Computed values

Within optB88-vdW, Zr2NiZnAl2 (space group C2/m) (-1% (001) biaxial strain) is found to have a DOS within ~0.2 eV of EF of 0.717 states/eV per atom.
Within GFN1-xTB (tight binding), InB3As4 (space group R3m) (pressure: 3 GPa) is found to have a DOS within ~0.2 eV of EF of 0.213 states/eV per atom.
TiSiO4 (space group Cmmm) (+0.8% biaxial strain in the (001) plane) was studied in TASK, where its theoretical lowest direct band-gap energy E_dir equals 1.906 eV.
SrFe2SnO6 (space group P4/mmm) was studied in DFT (PBEsol) (remark: doubtful: it includes the strain energy of another functional's geometry), where its formation energy equals -1.64 eV/atom.
anatase-type zirconium dioxide was studied in rev-vdW-DF2 (remark: without LO-TO splitting), where its highest Γ-point phonon frequency equals 611 cm-1. Experiment gives ZrO2 (monoclinic, P21/c) a highest zone-centre phonon of 757 cm⁻¹ (highest Raman-active mode, Raman spectroscopy).
Within DFT (PBEsol), Cu2AgAl (space group Fm-3m) is found to have a mass density of 8.038 g/cc, a mean distance to the closest neighbouring atom of 2.600 Å, a lattice parameter a of 6.004 Å and an Ag-site bond length averaged over the 8 nearest neighbours of 2.600 Å.
ScNbGa2 (space group P4/mmm) was studied in PET-OMat-S (machine-learned potential), where its formation energy equals -0.40 eV/atom.
Within MACE-MPA-0 (machine-learned potential), CoNi4Si10 (space group R-3m) (-0.75% uniaxial strain along [0001]) is found to have an elastic strain energy of 0.428 meV atom⁻¹ and a stress along the uniaxial loading direction (positive for tension) of -1.410 GPa.
zirconium trisulfide (space group P21/m) (-1% (001) biaxial strain) was studied in r2SCAN+D3(BJ), where its first-shell S bond distance (max.) equals 2.702 Å and its strain along the (001) plane normal equals 0.584 %.
In2PSb (space group R3m) (-2% (0001) biaxial strain) was studied in r2SCAN meta-GGA, where its DOS within ~0.2 eV of EF equals 0.031 states/eV per atom.
Within SCAN, TaVN2 (space group Imm2) (remark: doubtful: it includes the strain energy of another functional's geometry) is found to have a formation energy of -1.32 eV/atom.
CeRu2Si2 (space group I4/mmm) (-1.5% (001) biaxial strain) was studied in DFT (PBEsol), where its lowest optical-branch frequency at the BZ center (negative for an imaginary mode) equals 119.0 cm-1.
Within HSE06@PBE, Mg6Sb3As (space group R-3m) (pressure: 3 GPa) is found to have a theoretical band gap of 0.72 eV.
Within rVV10, TaNbO4 (space group Pmmm) (+0.5% uniaxial strain along [010]) is found to have a DOS within ~0.4 eV of EF of 0.416 states/eV per atom.
Within optB88-vdW, titania (space group P42/nmc) (lattice parameters set to HfO2 values) is found to have an effective mass of electrons of 0.73 m₀. Experiment gives unstrained TiO2 (anatase, I41/amd) an electron mass of 1 m_e (single crystal).
Within DFT (PBEsol), PbGe3 (space group P-4m2) (lattice parameters set to SnGe3 values) (remark: doubtful) is found to have a DOS within ~0.2 eV of EF of 0.098 states/eV per atom.
Within DFT (PBE), MnFeNi6 (space group P4/mmm) (+3% strain along [001], no Poisson relaxation) is found to have a magnetic moment of 1.22 Bohr magnetons per atom.
Within DFT (PBE), TaNbC (space group P3m1) (under uniaxial strain of +3% in the [0001] direction) is found to have a theoretical band gap of 0.00 eV.
B2NAs (space group P-6m2) was studied in r2SCAN+rVV10, where its cell volume per atom equals 13.5 Å3/atom.
Within PET-MAD-S 1.6+D3(BJ) (machine-learned potential), Sb2Se2Te (space group R3m) (+3% biaxial strain in the (0001) plane) is found to have an elastic strain energy of 11.29 meV atom⁻¹ and an average in-plane stress (σxx + σyy)/2 (tensile > 0) of 2.054 GPa.
Within PBE+U, TlMnTaO4 (space group P4322) is found to have a lattice parameter a of 6.852 Å and a unit-cell edge length c of 8.817 Å.
PdNi (space group P-6m2) (+0.75% biaxial strain in the (10-10) plane) was studied in SCAN, where its theoretical band gap equals 0.00 eV.
Within SevenNet-l3i5 (machine-learned potential), ZnGeCSe (space group I212121) (remark: without LO-TO splitting) is found to have a highest Γ-point phonon frequency of 600 cm-1.
MoReSe4 (space group P-6m2) (at 4.5 GPa) was studied in PBE+D3(BJ), where its lattice parameter a equals 3.195 Å, its unit-cell edge length c equals 12.26 Å, its mass density equals 9.162 g/cc, its mean distance to the closest neighbouring atom equals 2.511 Å, its minimum distance from Se to its nearest neighbors equals 2.505 Å and its first-shell Se bond distance (max.) equals 2.516 Å.
cobalt(II) selenide (space group Cmcm) was studied in MACE-MPA-0 (machine-learned potential), where its cell volume per atom equals 15.0 Å3/atom. As measured, CoSe (P63/mmc) has a volume of 15.12 Å³/atom (diffraction).
Within DFT (PBE), HfNb2CN2 (space group P3m1) (+1% (11-20) biaxial strain) is found to have a DOS within ~0.2 eV of EF of 0.430 states/eV per atom.
Within DFT (PBE), ZrPbSi2O8 (space group Pmmm) (pressure: 10 GPa) is found to have a cell volume per atom of 10.6 Å3/atom.
Within PBE0@PBE, InAl2As3 (space group I-4m2) is found to have a theoretical lowest direct band-gap energy E_dir of 2.407 eV.
Hf9Mn6CoIn14 (space group Fm-3m) was studied in DFT (PBE), where its cell volume per atom equals 20.0 Å3/atom.
β-germanium monotelluride was studied in DFT-LDA, where its formation energy equals -0.06 eV/atom. When GeTe (R3m) is measured, the formation enthalpy is -33.5 kJ/mol.
Within r2SCAN meta-GGA, AuScO3 (space group C2/c) (remark: doubtful: it includes the strain energy of another functional's geometry) is found to have a formation energy of -1.93 eV/atom.
Within PBE+D3(BJ), caesium hexafluorobromate (space group R-3) (under uniaxial strain of -1.5% in the [0001] direction) is found to have a cell volume per atom of 18.3 Å3/atom. In experiments on unstrained CsBrF6 (R-3), the volume is 17.48 Å³/atom (diffraction).